Computed values

- wurtzite MnSe: hybrid DFT (HSE06) (remark: not the ground state) mean atomic volume 26.5 Å^3/atom [experiment: volume = 24.70 Å³/atom (diffraction)]
- Ni2CuAl3 [No. 11], Al_Ni[0] (site 1 of 2), 24-atom simulation cell, with respect to the elemental phases: AM05 (remark: doubtful: it includes the strain energy of another functional's geometry) formation energy 2.18 eV
- Au3In2Sn [No. 11], (010) surface plane, d_slab = 3.8 Å: hybrid DFT (HSE06) (remark: doubtful) mean density of states in a window of roughly ±0.2 eV centred on EF 0.417 states/eV per atom
- LiSr4Fe3O12 [No. 229], V_O[0] (next to 1 Fe), 40-atom host supercell: hybrid DFT (HSE06) (remark: doubtful) net spin magnetization integrated over the cell 20 μ_B
- CuBC4N4 [No. 215], Cl_Cu, substitution level 1/4: optB88-vdW (remark: doubtful: it includes the strain energy of another functional's geometry) substitution energy E_sub 3.08 eV
- Hf2RuRh [P4/mmm], (110) surface, 9.1 Å film: BLYP work function φ 3.48 eV
- Ba2Y2LiCuSe6 [No. 6]: PET-OMAD-S (machine-learned potential) mean atomic volume 26.5 Å^3/atom
- Y3Au2Al [No. 123], Al_Au[0], 24-atom simulation cell, with respect to the elemental phases: WC (remark: doubtful: it includes the strain energy of another functional's geometry) formation energy 1.01 eV
- CaAlSiH [No. 156], (11-20) surface plane, d_slab = 4.1 Å: hybrid DFT (HSE06) CBM depth below vacuum 3.31 eV
- ZrPtSSe3, 2D sheet: hybrid DFT (HSE06) (remark: doubtful) ionization potential 5.95 eV
- K2BaCd2Te4 [No. 12], (010) surface plane, d_slab = 9.2 Å: hybrid DFT (HSE06) theoretical direct gap Eg,dir 1.493 eV
- Ta3Nb3W2C4 [P3m1], neutral C vacancy (next to 6 Ta), 48-atom cell: DFT-PBEsol mean density of states in a window of roughly ±0.4 eV centred on EF 0.436 states/eV per atom
- NbPtGe [No. 11]: DFT-PBEsol mean density of states in a window of roughly ±0.4 eV centred on EF 0.636 states/eV per atom, VRH shear modulus G 75.73 GPa, VRH-averaged elastic modulus E 203.2 GPa, νH 0.342, longitudinal wave velocity of the polycrystalline aggregate 4.995 km/s, shear sound speed (polycrystalline) 2.447 km/s
- VAl12 [Im-3], (001) surface, 3.8 Å film: hybrid DFT (HSE06) work function φ 4.04 eV
- Mo3ReS6Te2 [No. 1], As_S (site 6 of 6), substitution level 1/12: r2SCAN+D3(BJ) mean density of states in a window of roughly ±0.4 eV centred on EF 0.221 states/eV per atom
- Cs2TcF6 [No. 164], (11-20) surface plane, d_slab = 6.2 Å: DFT (r2SCAN) ⟨dNN⟩ 2.147 Å, film thickness measured between the outermost atomic centers 5.209 Å, shortest interatomic distance 1.891 Å
- D022 WNi3, V_Ni[0] (site 1 of 2), 36-atom simulation cell, W-rich chemical potentials: SevenNet-l3i5 (machine-learned potential) formation energy 1.35 eV
- Li3AcBi2 [P-3m1], (11-20) surface, 7.1 Å film: hybrid DFT (HSE06) surface energy 0.70 J m⁻²
- ordered SrSe0.75Te0.25 [No. 47]: v2-sregTM (remark: doubtful) me* 0.39 m_0
- Rh2BiPS2 [No. 4]: SCAN+rVV10 (remark: doubtful: it includes the strain energy of another functional's geometry) excess enthalpy over a mechanical mixture of P213 RhBiS and P213 RhPS 107.7 meV/atom
- Hg6Zn5CdSe4Te8 [No. 42]: DFT (r2SCAN) mean interatomic distance between cadmium and its 4 nearest neighbouring atoms 2.810 Å
- trirutile Ta2VO6, Te_Ta, 25% Te-doped: r2SCAN+D3(BJ)-ATM (remark: not the ground state) theoretical maximum bandgap in the neighbourhood of the Fermi energy 0.911 eV, theoretical highest occupied to lowest unoccupied eigenvalue gap 0.000 eV
- La2NiAl4Ge2 [I4/mmm], (100) surface, 8.5 Å film: PET-OMat-S (machine-learned potential) surface energy 0.96 J m⁻²
- Sc2IrNi3 [No. 166]: r2SCAN+rVV10 mean density of states in a window of roughly ±0.4 eV centred on EF 0.844 states/eV per atom
- ZrSn3S8 [P3m1], Pb substituting for Sn (site 3 of 3), 16.7% Pb: HSE12s theoretical maximum bandgap in the neighbourhood of the Fermi energy 1.344 eV, theoretical highest occupied to lowest unoccupied eigenvalue gap 1.344 eV
- Sc2RuSn [No. 123], (110) surface plane, d_slab = 6.8 Å: DFT-PBEsol surface energy 1.49 J m⁻²
- RuSe2 [No. 12]: HSE06+D3 lattice parameter a 12.73 Å, cell length b 3.554 Å, unit-cell parameter c 5.661 Å, ρ 7.154 g/cm3, ⟨dNN⟩ 2.388 Å, ∠(a, c) of the conventional cell 110.2 deg [experiment: RuSe2 (pyrite, Pa-3): density = 8.25 g/cm³]
- Mg2PbF6 [P-31m]: HSEsol theoretical band gap 6.61 eV
- ScCo2ZnGe2 [No. 164], (11-20) surface plane, d_slab = 5.9 Å: MACE-MPA-0 (machine-learned potential) surface energy 1.48 J m⁻²
- CoNiCu4 [No. 8], (010) surface plane, d_slab = 6.1 Å: DFT (r2SCAN) surface energy 1.94 J m⁻²
- Sc2MnPt9 [No. 123], Mn_Sc[0], 24-atom host supercell: PBEsol+DMFT largest lasting magnetic moment of any d shell in the paramagnetic regime 4.038 μ_B, largest instantaneous d-shell moment m_inst 4.134 μ_B
- Sc3ZrSn2N2 [No. 156]: hybrid DFT (HSE06) mean density of states in a window of roughly ±0.4 eV centred on EF 0.324 states/eV per atom